Computed values

Crystal & Space group & Case & Functional & Remark & Calculated smallest direct gap [eV] & measured \\
\hline
RuO4 & P-43n & at 0.5 GPa & DFT-LDA & - & 2.296 & - \\
ScAlO$_3$ & I4/mcm, no. 140 & - & GGA-PBEsol & - & 2.779 & - \\
MgS & P63mc & started as P63mc & HSE & - & 4.556 & - \\
LuNaSSe & I4$_1$md, no. 109 & +1% uniaxial strain along [110] & PBE+rVV10L & - & 1.922 & - \\
Y2Sc3N5 & C2/m & - & rVV10 & doubtful: the gap is so narrow that the bands may be crossed or inverted & 0.619 & - \\
Ga$_5$P$_2$As$_3$ & Imm2, no. 44 & - & HSE06@PBE & - & 1.807 & GaAs0.6P0.4 (alloy, F-43m): band gap = 1.91 eV (300 K) \\
S & P3$_2$21, no. 154 & at 1.5 GPa & B3LYP & - & 3.315 & - \\
ScInN$_2$ & P4/mmm, no. 123 & -1.5% uniaxial strain along [001] & optB88-vdW & - & 0.566 & - \\
GaP & R-3m, no. 166 & +0.75% biaxial strain in the (0001) plane & GW (G0W0 from PBE) & - & 1.819 & unstrained GaP (F-43m): smallest direct gap = 2.9 eV (0 K) \\
MgPb$_2$O$_3$ & - & atomically thin sheet, on the lattice of MgSn2O3 & RPBE & - & 2.975 & - \\
InBiSTe$_2$ & - & atomically thin sheet & HSEsol & - & 1.557 & - \\
InGa$_2$AlO$_6$ & R3, no. 146 & -4.5% biaxial strain in the (0001) plane & GW (G0W0 from PBE) & - & 5.038 & - \\
wurtzite CdSe & P63mc & - & revTPSS & - & 0.807 & band gap = 1.74 eV (hexagonal) \\
ScIn$_2$Al$_3$N$_6$ & P3m1, no. 156 & - & HSEsol & - & 1.760 & - \\
Tl$_2$YAuCl$_6$ & Fm-3m, no. 225 & - & PBE0@PBE & - & 4.538 & - \\
CdZnTe$_2$ & R3m, no. 160 & - & GGA-PBEsol & - & 0.703 & - \\
HfZrO$_4$ & P-4m2, no. 115 & - & PBE0@PBE & - & 7.057 & - \\
Zn$_3$InAlO$_6$ & R3m, no. 160 & - & GGA-PBE & - & 0.342 & - \\
Au2O3 & Fdd2 & - & HSE06@PBE & - & 2.638 & - \\
LaYGa$_2$O$_6$ & P4/mmm, no. 123 & at 9 GPa & HSE06@PBE & - & 5.377 & - \\
ε-FeSi & P213 & +1.6% biaxial strain in the (001) plane & HSEsol & - & 1.449 & unstrained FeSi (cubic FeSi (B20), P213): smallest direct gap = 0.07 eV (single crystal, 7 K, spectroscopic ellipsometry) \\
Sn$_2$GeSi$_3$N$_8$ & Pm, no. 6 & +1.5% biaxial strain in the (001) plane & HSE06@PBE & - & 3.297 & - \\
Ti$_2$Ni$_2$AlP & R3m, no. 160 & - & GW (G0W0 from PBE) & - & 0.810 & - \\
Al2AsSb & P3m1 & +1% biaxial strain in the (0001) plane & revPBE & - & 0.294 & - \\